DFT results

formula & space group & case & functional & remark & result & observed \\
\hline
tetragonal InAl4PSb4 & I-4 & - & SevenNet-l3i5 (machine-learned potential) & - & stiffness matrix element C44 25.91 GPa; Poisson's ratio (Voigt–Reuss–Hill average) 0.311; calculated Vickers hardness (empirical relation) 3.194 GPa; longitudinal sound velocity vl (polycrystalline) 4.280 km s⁻¹; transverse wave speed cT in a polycrystalline solid 2.241 km s⁻¹; Debye temperature ΘD from the average sound velocity 242.3 K & - \\
LuScTe2 & P-3m1 & - & PET-OMat-S (machine-learned potential) & - & stiffness matrix element C44 52.40 GPa; Poisson's ratio (Voigt–Reuss–Hill average) 0.329; longitudinal sound velocity vl (polycrystalline) 3.601 km s⁻¹; transverse wave speed cT in a polycrystalline solid 1.819 km s⁻¹; Debye temperature ΘD from the average sound velocity 203.4 K & - \\
tetragonal YSc4Ru5 & P4/mmm & - & MACE-MPA-0 (machine-learned potential) & - & stiffness matrix element C44 31.16 GPa; Poisson's ratio (Voigt–Reuss–Hill average) 0.339; longitudinal sound velocity vl (polycrystalline) 5.115 km s⁻¹; transverse wave speed cT in a polycrystalline solid 2.525 km s⁻¹; Debye temperature ΘD from the average sound velocity 326.4 K & - \\
tetragonal Cs2SiCl5Br & I4mm & - & PET-MAD-S 1.6 (machine-learned potential) & - & stiffness matrix element C44 8.22 GPa; Poisson's ratio (Voigt–Reuss–Hill average) 0.258; longitudinal sound velocity vl (polycrystalline) 2.457 km s⁻¹; transverse wave speed cT in a polycrystalline solid 1.403 km s⁻¹; Debye temperature ΘD from the average sound velocity 147.8 K & - \\
Ir & - & - & DFT (LDA) & - & stiffness matrix element C44 296.1 GPa; Poisson's ratio (Voigt–Reuss–Hill average) 0.256; longitudinal sound velocity vl (polycrystalline) 5.606 km s⁻¹; transverse wave speed cT in a polycrystalline solid 3.211 km s⁻¹; Debye temperature ΘD from the average sound velocity 442.2 K & C44 256 GPa (single crystal, 300 K), Poisson's ratio 0.26 (fcc, 298 K, annealed), longitudinal speed of sound 5380 m/s (fcc, 293 K), transverse speed of sound 3.29 km/s (polycrystal), Debye temperature 420 K (calorimetric, fit of specific heat) \\
rhombohedral MgGa2SnO6 & R3 & - & SevenNet-0 (machine-learned potential) & - & stiffness matrix element C44 56.98 GPa; Poisson's ratio (Voigt–Reuss–Hill average) 0.321; longitudinal sound velocity vl (polycrystalline) 6.617 km s⁻¹; transverse wave speed cT in a polycrystalline solid 3.401 km s⁻¹; Debye temperature ΘD from the average sound velocity 512.1 K & - \\
rhombohedral Fe2CoPd3Ni2 & R3m & - & MACE-MPA-0 (machine-learned potential) & - & stiffness matrix element C44 61.74 GPa; Poisson's ratio (Voigt–Reuss–Hill average) 0.328; longitudinal sound velocity vl (polycrystalline) 5.200 km s⁻¹; transverse wave speed cT in a polycrystalline solid 2.631 km s⁻¹; Debye temperature ΘD from the average sound velocity 371.8 K & - \\
tetragonal LaPd6As & P4/mmm & - & MACE-MPA-0 (machine-learned potential) & - & stiffness matrix element C44 43.51 GPa; Poisson's ratio (Voigt–Reuss–Hill average) 0.392; longitudinal sound velocity vl (polycrystalline) 4.098 km s⁻¹; transverse wave speed cT in a polycrystalline solid 1.724 km s⁻¹; Debye temperature ΘD from the average sound velocity 224.6 K & - \\
tetragonal CaPb2Te3 & I4/mmm & - & SevenNet-l3i5 (machine-learned potential) & - & stiffness matrix element C44 11.11 GPa; Poisson's ratio (Voigt–Reuss–Hill average) 0.263; longitudinal sound velocity vl (polycrystalline) 2.991 km s⁻¹; transverse wave speed cT in a polycrystalline solid 1.697 km s⁻¹; Debye temperature ΘD from the average sound velocity 172.0 K & - \\
trigonal Hf6GaAs2 & P3 & - & MACE-MPA-0 (machine-learned potential) & - & stiffness matrix element C44 88.78 GPa; Poisson's ratio (Voigt–Reuss–Hill average) 0.304; longitudinal sound velocity vl (polycrystalline) 4.196 km s⁻¹; transverse wave speed cT in a polycrystalline solid 2.228 km s⁻¹; Debye temperature ΘD from the average sound velocity 277.1 K & - \\
tetragonal Ce2Ir3PdSi4 & P-4m2 & - & SevenNet-0 (machine-learned potential) & - & stiffness matrix element C44 33.76 GPa; Poisson's ratio (Voigt–Reuss–Hill average) 0.408; longitudinal sound velocity vl (polycrystalline) 4.446 km s⁻¹; transverse wave speed cT in a polycrystalline solid 1.751 km s⁻¹; Debye temperature ΘD from the average sound velocity 227.9 K & - \\
hexagonal BaCo3Cu2 & P6/mmm & - & MACE-MPA-0 (machine-learned potential) & - & stiffness matrix element C44 45.37 GPa; Poisson's ratio (Voigt–Reuss–Hill average) 0.341; longitudinal sound velocity vl (polycrystalline) 4.269 km s⁻¹; transverse wave speed cT in a polycrystalline solid 2.095 km s⁻¹; Debye temperature ΘD from the average sound velocity 277.2 K & - \\
HgCd3Se2Te2 & R3m & - & Stillinger-Weber (force field) & - & stiffness matrix element C44 20.34 GPa; Poisson's ratio (Voigt–Reuss–Hill average) 0.296; longitudinal sound velocity vl (polycrystalline) 3.457 km s⁻¹; transverse wave speed cT in a polycrystalline solid 1.860 km s⁻¹; Debye temperature ΘD from the average sound velocity 197.4 K & - \\
cubic NiHg3 & Pm-3m & - & DFT-PBEsol & - & stiffness matrix element C44 15.59 GPa; Poisson's ratio (Voigt–Reuss–Hill average) 0.433; longitudinal sound velocity vl (polycrystalline) 2.799 km s⁻¹; transverse wave speed cT in a polycrystalline solid 0.962 km s⁻¹; Debye temperature ΘD from the average sound velocity 123.8 K & - \\
hexagonal SrMgGa4 & P6/mmm & - & PET-OMAD-S (machine-learned potential) & - & stiffness matrix element C44 29.90 GPa; Poisson's ratio (Voigt–Reuss–Hill average) 0.258; longitudinal sound velocity vl (polycrystalline) 3.858 km s⁻¹; transverse wave speed cT in a polycrystalline solid 2.202 km s⁻¹; Debye temperature ΘD from the average sound velocity 265.2 K & - \\
ZrTiV3Fe & R3m & - & PET-OMat-S (machine-learned potential) & - & stiffness matrix element C44 48.96 GPa; Poisson's ratio (Voigt–Reuss–Hill average) 0.360; longitudinal sound velocity vl (polycrystalline) 5.782 km s⁻¹; transverse wave speed cT in a polycrystalline solid 2.703 km s⁻¹; Debye temperature ΘD from the average sound velocity 366.3 K & - \\
rhombohedral Ag5Ge & R32 & - & MACE-MPA-0 (machine-learned potential) & - & stiffness matrix element C44 18.15 GPa; Poisson's ratio (Voigt–Reuss–Hill average) 0.381; longitudinal sound velocity vl (polycrystalline) 3.231 km s⁻¹; transverse wave speed cT in a polycrystalline solid 1.419 km s⁻¹; Debye temperature ΘD from the average sound velocity 181.9 K & - \\
tetragonal AuAlGeSe4 & I-4 & constrained to the AuAlSiSe4 lattice & MACE-MPA-0 (machine-learned potential) & - & stiffness matrix element C44 19.91 GPa; Poisson's ratio (Voigt–Reuss–Hill average) 0.337; longitudinal sound velocity vl (polycrystalline) 3.221 km s⁻¹; transverse wave speed cT in a polycrystalline solid 1.597 km s⁻¹; Debye temperature ΘD from the average sound velocity 182.6 K & - \\
tetragonal MnMo3Ga4 & P4/mmm & - & PET-OMat-S (machine-learned potential) & not the ground state & stiffness matrix element C44 46.47 GPa; Poisson's ratio (Voigt–Reuss–Hill average) 0.362 & - \\
cubic NbMo & Pm-3m & - & DFT-PBEsol & - & stiffness matrix element C44 66.51 GPa; Poisson's ratio (Voigt–Reuss–Hill average) 0.332; longitudinal sound velocity vl (polycrystalline) 6.032 km s⁻¹; transverse wave speed cT in a polycrystalline solid 3.024 km s⁻¹; Debye temperature ΘD from the average sound velocity 398.3 K & Nb0.5Mo0.5 (alloy, bcc, Im-3m): Debye temperature 380 K (calorimetric) \\
cubic Co & Pm-3n & - & DFT (r2SCAN) & - & stiffness matrix element C44 58.89 GPa; maximum atom-resolved spin moment 1.992 Bohr magnetons; Poisson's ratio (Voigt–Reuss–Hill average) 0.333; longitudinal sound velocity vl (polycrystalline) 5.997 km s⁻¹; transverse wave speed cT in a polycrystalline solid 3.001 km s⁻¹; Debye temperature ΘD from the average sound velocity 451.7 K & Co (P63/mmc): ordered moment 1.71 μB (powder, for Co), Poisson's ratio 0.32 (single crystal, Voigt-Reuss average of measured single-crystal constants), longitudinal speed of sound 5.88 km/s (293 K), transverse speed of sound 3.1 km/s (293 K), Debye temperature 445 K (compiled low-temperature limit) \\
Mo2W5 & R-3m & - & PET-MAD-S 1.6 (machine-learned potential) & - & stiffness matrix element C44 112.6 GPa; Poisson's ratio (Voigt–Reuss–Hill average) 0.292; longitudinal sound velocity vl (polycrystalline) 4.759 km s⁻¹; transverse wave speed cT in a polycrystalline solid 2.581 km s⁻¹; Debye temperature ΘD from the average sound velocity 340.9 K & - \\
orthorhombic NiSn2 & Fmmm & - & SevenNet-0 (machine-learned potential) & - & stiffness matrix element C44 6.72 GPa; max. Γ phonon freq. (computed cell) 132.8 cm^-1; Poisson's ratio (Voigt–Reuss–Hill average) 0.441; longitudinal sound velocity vl (polycrystalline) 3.729 km s⁻¹; transverse wave speed cT in a polycrystalline solid 1.210 km s⁻¹; Debye temperature ΘD from the average sound velocity 153.4 K & - \\
MgMn2GeO6 & R3 & - & MACE-MPA-0 (machine-learned potential) & not the ground state & stiffness matrix element C44 62.34 GPa; Poisson's ratio (Voigt–Reuss–Hill average) 0.303; longitudinal sound velocity vl (polycrystalline) 7.345 km s⁻¹; transverse wave speed cT in a polycrystalline solid 3.904 km s⁻¹; Debye temperature ΘD from the average sound velocity 593.2 K & - \\